DFT results

compound & symmetry & system & functional & remark & calculated bandgap [eV] & experiment \\
\hline
In2GaF5 & I4mm & - & HSE06 & - & 3.35 & - \\
Cu4AgRh & F-43m, no. 216 & - & LAK & - & 0.00 & - \\
LiBa2O2Br & R-3m, no. 166 & - & HSE06 & - & 4.16 & - \\
Cd5Mg2STe6 & R3m, no. 160 & +2.4% biaxial strain in the (0001) plane & GW (G0W0 from r2SCAN) & - & 1.33 & - \\
Cs2AgInCl6 double perovskite & Fm-3m & - & HSE06 & - & 2.44 & - \\
Pt4NbV3 & I4/mmm & on the lattice of Co4NbV3 & PBEsol & - & 0.00 & - \\
Ge2BiSbSe5 & Cm, no. 8 & - & mBJ & - & 0.25 & - \\
Mo4Se5STe2 & P1 & - & DD-r2SCANH & - & 1.16 & - \\
LiSeAsS & Pm & - & vdW-DF2 & - & 0.53 & - \\
SnGaSb & P-3m1, no. 164 & +1.5% uniaxial strain along [1-100] & r2SCAN & - & 0.00 & - \\
AgSrI2Br & C2, no. 5 & on the lattice of BaAgI2Br & DD-RSH-CAM & - & 4.65 & - \\
CoC2N2S2 & C2/m, no. 12 & - & PBE0 & doubtful: the run may have ended in a false, metastable or unconverged electronic or spin state & 2.47 & band gap 3.2 eV (powder, diffuse reflectance) \\
SnTi2Sr3O9 & P-3m1, no. 164 & -2.4% uniaxial strain along [11-20] & GW (G0W0 from r2SCAN) & - & 4.38 & - \\
NbAlSr2O6 & Fm-3m, no. 225 & - & DD-PBE0 & - & 5.15 & - \\
Al4RhNiPt2Ir4 & I4mm, no. 107 & - & vdW-DF3-opt1 & - & 0.00 & - \\
SrCsF3 & R-3c, no. 167 & - & evGW0@PBEsol & - & 10.24 & - \\
Zn2Pb2MgS5 & R3m, no. 160 & - & HSE06 & - & 1.09 & - \\
AlPSeS2 & C2/m & - & MN15 & - & 3.35 & - \\
RbLiI2 & Immm & - & AM05 & - & 3.76 & - \\
GaAgTe2 & R3m, no. 160 & - & r2SCAN & - & 0.00 & GaAgTe2 (chalcopyrite, I-42d): band gap 1.32 eV (direct) \\
MoCuO4-III & - & -4.5% biaxial strain in the (010) plane, other dimensions held & HSE06 & not the ground state & 2.54 & - \\
kotulskite (PdTe) & P6_3/mmc, no. 194 & +2.4% biaxial strain in the (10-10) plane & PBEsol & - & 0.00 & unstrained PdTe (P63/mmc): band gap 0 eV (a metal, no gap) \\
Al3GaAs2Sb2 & P-4m2, no. 115 & on the lattice of GaAl3P2Sb2 & HSE06 & - & 1.46 & - \\
ZnS & P6_3mc, no. 186 & +3% biaxial strain in the (0001) plane & HSE06 & - & 3.02 & unstrained ZnS (sphalerite, F-43m): band gap 3.7 eV (0 K) \\
Y2Se3 & R-3c & - & HSE06 & - & 2.86 & - \\
TiCrCN & R3m, no. 160 & at 7.5 GPa & HSE06 & - & 0.00 & - \\
AgCuLa2Mg2P4 & Cm, no. 8 & - & HSE06 & - & 1.15 & - \\
Al2GaNAs2 & Cm, no. 8 & - & HSE06 & - & 0.00 & - \\
SnCdPAs & I2_12_12_1, no. 24 & - & HSE06 & - & 0.69 & - \\
ordered In0.5Al1.5O3 & Cm, no. 8 & - & evGW0@PBEsol & - & 5.82 & - \\
In2Ga3P4Sb & Cm & - & HSEsol & - & 1.36 & - \\
CdZr2N & Cmcm, no. 63 & - & optB88-vdW & - & 0.00 & - \\